First-principles data

PBEsol run on Ga₄PAsSb₂ (I4̄2m) finished: calculated E_gap = 0.23 eV
HSE06@PBE run on LaYAl₂O₆ (Imm2), under 3 GPa finished: calculated E_gap = 5.99 eV
r2SCAN run on BaEuAg₂Cu₂Ge₄ (C222), uniaxially strained by +2% along [001] finished: calculated E_gap = 0.00 eV
LDA run on Co₂AlSn₂ (P3̄m1) finished: calculated E_gap = 0.00 eV
PBEsol+DMFT run on Ni₄In₃Sn₂Sb (P3m1), biaxial ε_∥ = -1.2%, (0001) plane finished: calculated E_gap = 0.00 eV
HSE06 run on Ag (Pm-3n) finished: calculated E_gap = 0.00 eV; vs lab value: Ag (Fm-3m): band gap = 0 eV (a metal, no gap)
HISS run on CH7P7O4 (Pc), +2% biaxial strain in the (100) plane, other dimensions held finished: calculated E_gap = 2.14 eV
GW (G₀W₀@r2SCAN) run on Sr₃Ga₃Si₂SbO₁₄ (P321) finished: calculated E_gap = 6.20 eV
vdW-DF run on RuCoCuAl (P4mm), +3% [001]/[110] shear strain finished: calculated E_gap = 0.00 eV
r2SCAN run on In₆NSb₂PAs₂ (Cm), biaxial ε_∥ = +1.2%, (001) plane finished: calculated E_gap = 0.00 eV
PBEsol run on Na₃ClI₂ (Imm2) finished: calculated E_gap = 3.52 eV
PBEsol run on BaAuZn₂Ga (I4mm) finished: calculated E_gap = 0.00 eV
B3LYP run on molybdenum trisulphide (MoS₃) (Pnma) finished: calculated E_gap = 1.89 eV
r2SCAN run on Ca₃RuO₆ (C2/m) finished: calculated E_gap = 0.00 eV
PBEsol+DMFT run on Cu₂TiCl₆ (R3) finished: calculated E_gap = 0.76 eV
HSE06 run on Hf₅MoNi₄ (P4/mmm), at the lattice parameters of Hf₅MoRu₄ finished: calculated E_gap = 0.00 eV
r2SCAN run on ScInGa2O6 (Imm2) finished: calculated E_gap = 3.00 eV
HSE06 run on β-MoSi2 (P6222), +0.8% biaxial strain in the (10-10) plane finished: calculated E_gap = 0.56 eV
HSE06 run on Lu₆Se₅ (C2/m), at the lattice parameters of Sc₆Se₅ finished: calculated E_gap = 0.00 eV
r2SCAN run on RhCo₄Ga₅ (P4/mmm), uniaxially strained by +0.5% along [001] finished: calculated E_gap = 0.00 eV
HISS run on YRu2Cd3 (P6/mmm), at 15 GPa finished: calculated E_gap = 0.00 eV
rev-vdW-DF2 run on VSnS₂Se₂ (Pm) finished: calculated E_gap = 0.00 eV
GW (G₀W₀@PBE) run on Ba₂BiTaO₆ (R3̄) finished: calculated E_gap = 3.42 eV; vs lab value: Ba2BiTaO6 (R-3): band gap = 3.2 eV (film, 40 nm, optical absorption)
PBEsol run on MgZrIrIn (F-43m) finished: calculated E_gap = 0.75 eV
HSE06 run on AgAuCu3In (P-3m1), P-3m1 order with 0% unlike pairs finished: calculated E_gap = 0.00 eV
HSE06@PBE run on zinc orthosilicate (Zn₂SiO₄) (I4̄2d) finished: calculated E_gap = 4.69 eV; vs lab value: Zn2SiO4 (willemite, R-3): band gap = 5.4 eV
vdW-DF3-opt2 run on MgGeO₂ (I4mm) finished: calculated E_gap = 1.58 eV
HSE06 run on Li₂CaAg₂Sb₂ (R3̄m), at the lattice parameters of Li₂CaAg₂As₂ finished: calculated E_gap = 0.00 eV
DSH+SOC run on RbKNaSb (P3̄m1) finished: calculated E_gap = 1.14 eV
GW (G₀W₀@PBEsol) run on AuVF₆ (R3̄) finished: calculated E_gap = 2.46 eV
r2SCAN run on M-type yttrium orthotantalate finished: calculated E_gap = 4.59 eV; vs lab value: band gap = 5.0 eV (transmittance)
r2SCAN+rVV10 run on RbK₂Cu₃P₂ (R3̄m) finished: calculated E_gap = 1.38 eV